{"compound": "orthorhombic TaWC2", "space_group": "#74", "method": "PET-OMAD-S (machine-learned potential)", "cell volume per atom [Å3/atom]": 10.6}
{"compound": "monoclinic YScAl2O6", "space_group": "#14", "method": "DFT (PBE)", "theoretical density [g/cm3]": 4.083, "⟨dNN⟩ [angstrom]": 1.862, "unit cell dimension a [angstrom]": 8.459, "unit-cell edge length b [angstrom]": 5.208, "unit-cell parameter c [angstrom]": 5.257, "β (conventional cell) [degrees]": 94.59}
{"compound": "trigonal W2Mo2S7Se", "space_group": "#156", "system": "-0.5% equibiaxial strain in (0001)", "method": "PBE+D3(BJ)", "unit cell dimension a [angstrom]": 3.150, "unit-cell parameter c [angstrom]": 24.42, "theoretical density [g/cm3]": 6.831, "⟨dNN⟩ [angstrom]": 2.411, "minimum distance from S to its nearest neighbors [angstrom]": 2.391, "longest S bond length in the first coordination shell [angstrom]": 2.407}
{"compound": "wurtzite AlAs", "space_group": "P63mc", "expt.": "AlAs (F-43m): volume 22.67 Å³/atom (diffraction)", "method": "DFT (PBE)", "cell volume per atom [Å3/atom]": 23.5}
{"compound": "SiO2", "space_group": "P6522", "expt.": "SiO2 (P42/mnm): highest zone-centre phonon 966.2 cm⁻¹ (Raman)", "method": "r2SCAN meta-GGA", "remark": "without LO-TO splitting", "highest phonon wavenumber at q = 0 (without LO–TO splitting) [cm-1]": 1263}
{"compound": "monoclinic InGaAl2Sb4", "space_group": "#8", "method": "DFT (PBE)", "theoretical density [g/cm3]": 4.759, "⟨dNN⟩ [angstrom]": 2.711, "unit cell dimension a [angstrom]": 14.84, "unit-cell edge length b [angstrom]": 4.472, "unit-cell parameter c [angstrom]": 7.748, "β (conventional cell) [degrees]": 100.0}
{"compound": "orthorhombic Mo3ReS8", "space_group": "#44", "system": "uniaxial strain ∥ [100]: +2.4%", "method": "GFN1-xTB (tight binding)", "remark": "doubtful: it relaxed to a cell whose proportions differ from the given one's by over 8%", "cell volume per atom [Å3/atom]": 18.0}
{"compound": "tetragonal ScTaO4", "space_group": "#115", "method": "DFT (PBEsol)", "cell volume per atom [Å3/atom]": 10.4}
{"compound": "C15 NaAu2", "system": "-0.5% equibiaxial strain in (001)", "method": "DFT (PBE)", "electronic DOS g(EF) [states/eV per atom]": 0.237, "strain energy [meV/atom]": 0.273, "mean in-plane stress (negative in compression) [GPa]": -0.439}
{"compound": "orthorhombic Sr5Fe2CrO10", "space_group": "#42", "method": "PBE+U", "maximum spin magnetic moment on a single atom [μB]": 4.140}
{"compound": "akimotoite (MgSiO3)", "space_group": "R-3", "method": "rigid-ion Morse (force field)", "energy relative to the Pbcn phase [meV/atom]": 158.4}
{"compound": "Sb4S3Se3", "system": "two-dimensional structure, +2% in-plane biaxial strain", "method": "DFT (PBEsol)", "strain energy [meV/atom]": 3.024, "average in-plane stress (tensile positive) [N/m]": 0.342}
{"compound": "monoclinic Fe2Ni", "space_group": "#12", "system": "+1% equibiaxial strain in (001)", "method": "DFT (PBEsol)", "net spin moment [μ_B/atom]": 1.82}
{"compound": "orthorhombic W2O3S3", "space_group": "#35", "system": "uniaxial strain ∥ [010]: +1%", "method": "r2SCAN+D3(BJ)", "calculated band gap [eV]": 0.00}
{"compound": "tetragonal Co2Ni3Si10", "space_group": "#139", "method": "DFT (PBE)", "cell volume per atom [Å3/atom]": 13.0}
{"compound": "GaIn3P2Sb2", "space_group": "R3m", "method": "DFT (PBE)", "cell volume per atom [Å3/atom]": 29.9}
{"compound": "rhombohedral InGaO3", "space_group": "#148", "system": "+1% equibiaxial strain in (0001)", "method": "r2SCAN meta-GGA", "electron effective mass m* [m_e]": 0.20}
{"compound": "monoclinic Ni3Al4", "space_group": "#12", "method": "DFT (PBEsol)", "unit cell dimension a [angstrom]": 11.29, "unit-cell edge length b [angstrom]": 3.841, "unit-cell parameter c [angstrom]": 4.752, "theoretical density [g/cm3]": 4.806, "⟨dNN⟩ [angstrom]": 2.392, "β (conventional cell) [degrees]": 107.7}
{"compound": "rhombohedral Li2NbOsS6", "space_group": "#148", "method": "rSCAN", "density of states within about 0.2 eV of the Fermi energy [states/eV per atom]": 0.679}
{"compound": "trigonal Ga7InP8", "space_group": "#156", "method": "RPBE", "cell volume per atom [Å3/atom]": 22.4}
{"compound": "monoclinic Ga4PAs2Sb", "space_group": "#6", "system": "-3.6% biaxial (001) strain at constant perpendicular cell length", "method": "DFT (PBE)", "⟨dNN⟩ [angstrom]": 2.414, "minimum distance from As to its nearest neighbors [angstrom]": 2.421, "longest As bond length in the first coordination shell [angstrom]": 2.477}
{"compound": "CaF2-type NiSi2", "system": "+2% equibiaxial strain in (111)", "method": "SevenNet-l3i5 (machine-learned potential)", "lowest zone-center optical phonon frequency (negative if imaginary) [cm-1]": 242.7}
{"compound": "orthorhombic Hf2ZrC3", "space_group": "#65", "method": "rev-vdW-DF2", "remark": "doubtful: it includes the strain energy of another functional's geometry", "E_form [eV per atom]": -1.10}
{"compound": "tetragonal NbTaC2", "space_group": "#123", "system": "at the lattice parameters of ZrTaC2", "method": "DFT-LDA", "density of states within about 0.2 eV of the Fermi energy [states/eV per atom]": 0.369, "average band velocity magnitude at EF [10⁵ m/s]": 8.018}